First-principles data

When Ga₂GeSiO₇ [Cm, monoclinic] is calculated with HSE06@PBE, the calculated energy band gap is 4.23 eV.

When BaSnZr2O6 [P4/mmm] is calculated with GGA-PBEsol, the calculated energy band gap is 3.08 eV.

We ran r²SCAN on AlGa₅N₆ [P3m1, trigonal] and found that its calculated energy band gap is 2.61 eV.

We ran HSE on cubic LaAlO3 [Pm-3m] (at 12 GPa) and found that its calculated energy band gap is 5.06 eV. Experimentally, LaAlO3 (R-3c) at ambient pressure has a band gap of 5.6 eV (single crystal, optical measurement).

We ran GW (G0W0 from LDA) on zinc-blende AlAs [F-43m] (+1.5% biaxial strain in the (001) plane, other dimensions held) and found that its calculated energy band gap is 1.83 eV. Measurements on unstrained AlAs (F-43m) find a band gap of 2.16 eV (approximate).

We ran GGA-PBE on wurtzite CuCl ((0001) plane strained biaxially by +2%, remaining dimensions unchanged) and found that its calculated energy band gap is 0.47 eV. Measurements on unstrained CuCl (F-43m) find a band gap of 3.4 eV (direct).

When Nb₃TaN₄ [Pmm2, orthorhombic] (-1.5% biaxial strain parallel to (001)) is calculated with LAK, the calculated energy band gap is 0.00 eV.

When Pb₃Ge₂Sn [P3m1, trigonal] is calculated with r2SCAN+rVV10, the calculated energy band gap is 0.00 eV.

We ran AM05 on Ta₂S₅ [C2/m, monoclinic] (at 2 GPa) and found that its calculated energy band gap is 0.00 eV.

When TaLuO₄ [P4̄m2, tetragonal] (fixed ScTaO₄ cell) is calculated with GGA-PBE, the calculated energy band gap is 2.12 eV.

When a sheet of Pb2SSe (-2% uniaxial strain in its plane, at right angles to a shortest lattice vector) is calculated with GGA-PBE, the calculated energy band gap is 1.26 eV.

When In₂AsP [P3m1, trigonal] is calculated with B3PW91, the calculated energy band gap is 1.00 eV.

When C49 TiSi₂ [Cmcm, orthorhombic] (uniaxially strained by -0.75% along [010]) is calculated with LDA, the calculated energy band gap is 0.00 eV. As measured, unstrained TiSi2 (C49, Cmcm) has a band gap of 0 eV (metallic, no gap).

We ran RPBE on TiZrBa₂O₆ [Fm3̄m, cubic] and found that its calculated energy band gap is 2.40 eV. Measurements on TiZrBa2O6 (alloy, Pm-3m) find a band gap of 3.3 eV (diffuse reflectance).

We ran SCAN on HfTiCSi [R3m] (+4.5% biaxial strain in the (0001) plane, other dimensions held) and found that its calculated energy band gap is 0.00 eV.

When RuPdSi₂ [P2₁/m, monoclinic] (+2% biaxial strain parallel to (001)) is calculated with MS2, the calculated energy band gap is 0.00 eV.